Calculated properties

crystal & space group & system & measured & method & remark & result \\
\hline
tetragonal Sc$_{4}$ZrCu$_{5}$ intermetallic & P4/mmm & (110) slab, 9.0 Å film & - & HSE06 & - & work function φ 3.66 eV \\
tetragonal CaZrCu$_{2}$ intermetallic & P4/mmm & point defect Ta$_\text{Zr}$, 1 in 8 & - & r2SCAN & - & DOS within ~0.4 eV of E$_{F}$ 0.760 states/eV per atom \\
tetragonal YTi$_{2}$Ga$_{2}$ intermetallic & I4/mmm & - & - & HSE06 & - & theoretical band gap 0.00 eV \\
orthorhombic lanthanum iridium gallium silicide La$_{2}$Ir$_{4}$GaSi$_{3}$ & C222 & - & - & r2SCAN & - & DOS within ~0.4 eV of E$_{F}$ 0.521 states/eV per atom \\
orthorhombic PdCu$_{2}$Ag$_{6}$ intermetallic & Immm & - & - & EAM (force field) & - & B$_{0}$ 116 GPa \\
La2Ru3Ni & R-3m & neutral Ru-on-La antisite, 24-atom cell, from the pure elements & - & LDA & doubtful: it includes the strain energy of another functional's geometry & formation energy E$_{f}$ 3.43 eV \\
monoclinic Na$_{2}$LaSbS$_{4}$ & P2/m & - & - & PBEsol & - & hole eff. mass (directional harmonic avg.) 0.489 m_0; G$_{VRH}$ 25.19 GPa; modulus of elasticity (Hill average) 63.29 GPa; max. Γ phonon freq. (computed cell) 264.1 cm-1; Poisson's ratio (Hill) 0.256; polycrystalline P-wave velocity 4.486 km s⁻¹ \\
cubic LAO & Pm$\bar{3}$m & - & - & HSE06 & - & electron effective mass m* 0.45 m_0 \\
orthorhombic Gd$_{2}$Te$_{3}$ (gadolinium(III) telluride) & Pnma & (100) slab, 17.9 Å film & - & HSE06 & - & electron affinity 4.78 eV \\
(100) perovskite manganese titanate surface & - & 10.6 Å film & - & r2SCAN & not the ground state & largest local spin magnetic moment μ$_{spin}$ 4.489 μB \\
cubic ZrNi$_{4}$Ga intermetallic & F$\bar{4}$3m & neutral point defect Zr$_\text{Ni}$, 24-atom cell, from the pure elements & - & r2SCAN & - & formation energy E$_{f}$ 1.32 eV \\
D03 Fe$_{3}$Ge & - & - & Fe3Ge (Pm-3m): ordered moment = 2.2 μB (for Fe, by magnetisation measurements) & r²SCAN+rVV10 & - & DOS within ~0.2 eV of E$_{F}$ 0.785 states/eV per atom; average electron speed at the Fermi level 3.624 10⁵ m/s; spin polarization near E$_{F}$ -51.87 %; largest local spin magnetic moment μ$_{spin}$ 2.657 μB \\
tetragonal Mg$_{5}$Zn$_{4}$ intermetallic & I4/mmm & (100) slab, 4.4 Å film & - & HSE06 & - & DOS within ~0.2 eV of E$_{F}$ 0.418 states/eV per atom \\
schreibersite (Fe$_{2}$NiP) & - & (110) slab, 12.5 Å film & - & LDA & - & DOS within ~0.2 eV of E$_{F}$ 0.866 states/eV per atom; spin polarization near E$_{F}$ -38.04 %; largest local spin magnetic moment μ$_{spin}$ 2.532 μB \\
triclinic ScAl$_{5}$As$_{5}$Se & P1 & - & - & PBEsol & - & volume per atom 18.6 Å^3/atom \\
Pd25Ge9 & P-3 & - & - & HSE06 & - & DOS within ~0.4 eV of E$_{F}$ 0.327 states/eV per atom \\
half-Heusler YbPtSb & - & neutral point defect Yb$_\text{Pt}$, 24-atom cell & - & OFR2 & - & DOS within ~0.4 eV of E$_{F}$ 0.575 states/eV per atom \\
orthorhombic Ti$_{5}$Si$_{2}$Bi & Fmmm & point defect Pb$_\text{Si}$, 1 in 8 & - & TM & - & DOS within ~0.4 eV of E$_{F}$ 0.989 states/eV per atom \\
cubic cobalt indium selenide Co$_{4}$InSe$_{8}$ & F$\bar{4}$3m & point defect Ge$_\text{In}$, 1 in 4 & - & r²SCAN+SOC & doubtful: it includes the strain energy of another functional's geometry & substitution energy 0.35 eV \\
tetragonal cesium rhodium arsenide CsRh$_{2}$As$_{2}$ & I4/mmm & - & - & r2SCAN & - & formation enthalpy -0.74 eV per atom \\
trirutile-type nickel tantalate & - & - & ordered moment = 1.93 μB (for Ni, at 2 K, by neutron diffraction, on a powder) & AM05 & - & largest local spin magnetic moment μ$_{spin}$ 1.540 μB \\
orthorhombic francium cadmium telluride Fr$_{2}$CdTe$_{2}$ & Ibam & point defect Cu$_\text{Cd}$, 1 in 6 & - & GAM & - & total spin moment m$_{s}$ of the cell 1.001 μB; largest local spin magnetic moment μ$_{spin}$ 0.182 μB \\
hexagonal Y$_{3}$RhPd$_{2}$Sn$_{3}$ intermetallic & P$\bar{6}$2m & (10$\bar{1}$0) slab, 13.0 Å film & - & HSE06 & - & DOS within ~0.2 eV of E$_{F}$ 0.362 states/eV per atom \\
Au5Sn & R32 & - & a = 5.092, c = 14.333 Å (diffraction) & PBEsol & - & lattice parameter a 5.080 Å; c-axis lattice parameter 14.40 Å \\